MgZn4O5 in C2/m | PBEsol | calculated band gap: 1.37 eV [lab value: Mg0.2Zn0.8O (wurtzite, P63mc): band gap 3.58 eV (film, 300 K, UV-Vis transmittance and reflectance)]